- WO2 (space group P63/mmc): r²SCAN+rVV10 volume 11 Å³/atom; vs experimental value: WO2 (P21/c): volume 11.09 Å³/atom (diffraction)
- Tl3PbZrTe4I (space group #14): r²SCAN+rVV10 lattice thermal conductivity along a at 300 K by the Boltzmann equation in r2SCAN 0.50 W/(m K), lattice thermal conductivity along b at 300 K by the Boltzmann equation in r2SCAN 0.48 W/(m K), lattice thermal conductivity along c at 300 K by the Boltzmann equation in r2SCAN 0.55 W/(m K), free path beyond which half of the heat is carried at 300 K by the Boltzmann equation in r2SCAN 19.1 nm, mean lattice thermal conductivity with one isotope of each element at 300 K by the Boltzmann equation in r2SCAN 0.51 W/(m K), share of the heat-carrying phonons' scattering that is by four-phonon collisions at 300 K by the Boltzmann equation in r2SCAN 11.7 %
- Sr4Ga8Ge15 (11-20) surface (space group #146): r²SCAN+rVV10 (remark: may be polar) surface energy 1.0 J/m2
- SrNbO3 (space group #140): r2SCAN shear modulus 81 GPa, Young's modulus 213 GPa